{"formula": "wurtzite-derived zinc silicon nitride", "case": "-3% uniaxial strain along [010], other dimensions held", "xc": "GGA-PBEsol", "harmonic average of the effective mass of holes over crystal directions [m₀]": 1.039, "energy difference ΔE with respect to the unstrained lattice [meV per atom]": 11.05, "applied uniaxial stress (σ > 0 for tension) [GPa]": -11.50}
{"formula": "MnO2", "sg": "P42nm", "xc": "r²SCAN+rVV10", "harmonic average of the effective mass of holes over crystal directions [m₀]": 1.725, "highest spin moment of any atom [μB]": 2.694, "experiment": "MnO2 (P42/mnm): ordered moment 2.34 μB (for Mn)"}